DFT results

TiZn (space group P4/mmm, no. 123); r²SCAN; Neel temperature: 162 K; fastest magnon speed: 10 km/s
CaFeCoAs2 (space group I-4m2); r²SCAN; Neel temperature: 433 K; mean field temperature: 720 K; Curie Weiss temperature: -762 K
Al$_2$CrCuPt$_2$Ti$_2$ (space group P$\bar{4}$m2, no. 115); r²SCAN (remark: The state that began with all its spins parallel has moments of quite other sizes, and lies 204 meV per spin above this order in r2SCAN, which is far more than in the model. So its spins don't follow the model, and none of these values can be relied on); Neel temperature: 47 K; mean field temperature: 54 K; Curie Weiss temperature: -8.1 K; magnon bandwidth: 82 meV
Ag$_2$NiO$_2$ (space group C2/m, no. 12); r²SCAN; Neel temperature: 54 K; mean field temperature: 79 K; Curie Weiss temperature: 68 K; vs measured: Néel temperature 56 K (by magnetic susceptibility, on a powder), Curie-Weiss temperature -33 K (from a fit below 260 K, from the magnetic susceptibility, on a powder)